Calculated properties

We ran MACE-MPA-0 (machine-learned potential) on GeSi5N8 [R-3m] and found that its E_f is -0.82 eV/atom. We ran PBE+D3(BJ) on WVS3Se [P3m1] (+3% uniaxial strain along [11-20]) and found that its volume is 18.0 Å³/atom. We ran RPBE on ordered Mg0.25Zn0.75O [P3m1, trigonal] (-3.6% (0001) biaxial strain) and found that its computed Eg is 1.39 eV. Experimentally, Mg0.25Zn0.75O (alloy, P63mc) has a band gap of 3.83 eV (film, optical absorption). When LaYNb2O8 [P2, monoclinic] (+0.75% (100) biaxial strain) is calculated with DFT-PBEsol, the reciprocal of the direction-averaged inverse hole effective mass is 1.899 m_0, the strain energy per atom is 0.933 meV atom⁻¹ and the average in-plane normal stress (+ tensile, − compressive) is 1.812 GPa.